Calculated properties

PBE0 predicts that K2Au2SnS4 in P-1, triclinic (structure relaxed with r2SCAN+rVV10) has a calculated lowest direct bandgap of 3.61 eV. r2SCAN0 predicts that nickel thiophosphate in C2/m, monoclinic has a calculated lowest direct bandgap of 4.45 eV. Experimentally, it has an optical gap of 1.8 eV (roughly, the onset of absorption above weak d–d peaks, between 10 and 400 K, by spectroscopic ellipsometry, on a single crystal). PBE0 gives YNiGe3 in Cmmm, orthorhombic a cell volume per atom of 17.7 Å³ per atom. r2SCAN gives Nb2SnC MAX phase in P63/mmc a formation energy of -0.48 eV per atom. r2SCAN predicts that farringtonite Mg3(PO4)2 in P21/c has a formation energy of -2.85 eV per atom. Measurements on it find a formation enthalpy of -3780.7 kJ/mol (298 K). RPBE gives KSi2P3 in C2/c, monoclinic a formation energy of -0.36 eV per atom. AM05 predicts that BaLa2In2S7 in Pbam, orthorhombic has a length of lattice vector a of 11.548 Å, a unit-cell edge length b of 12.315 Å and a lattice parameter c of 4.052 Å. G₀W₀@PBE gives CaMg2Bi2 in P-3m1, trigonal (structure relaxed with r2SCAN+rVV10) a calculated E_gap of 1.17 eV. SCAN predicts that CsAg5Te3 in P42/mnm has a cell volume per atom of 27.2 Å³ per atom. Experiment gives CsAg5Te3 (P42/mnm) a volume of 27.51 Å³/atom (diffraction). HSEsol predicts that Sr2CuO2Br2 in I4/mmm, tetragonal has a clamped-ion dielectric permittivity ε(∞) of 3.96. r2SCAN gives thallium selenoiodide in P4/mnc, tetragonal a cell volume per atom of 39.0 Å³ per atom. When it is measured, the volume is 37.04 Å³/atom (diffraction). r2SCAN0 predicts that LiNb3O8 in P21/c has a calculated E_gap of 5.83 eV. As measured, it has a band gap of 3.71 eV (powder, diffuse reflectance). B3LYP gives rocksalt ytterbium monosulfide in Fm-3m, cubic (remark: of the electrons alone, at long wavelengths) a refraction index of 2.42 and a birefringence magnitude of 0.000. HSE06+D3 gives CeOs4P12 in Im-3 a formation energy of -0.85 eV per atom. LAK predicts that rock-salt RbF in Fm-3m has a calculated lowest direct bandgap of 6.30 eV. When it is measured, the band gap is 10.4 eV. revPBE predicts that C14 HfAl2 in P63/mmc has a cell volume per atom of 17.6 Å³ per atom.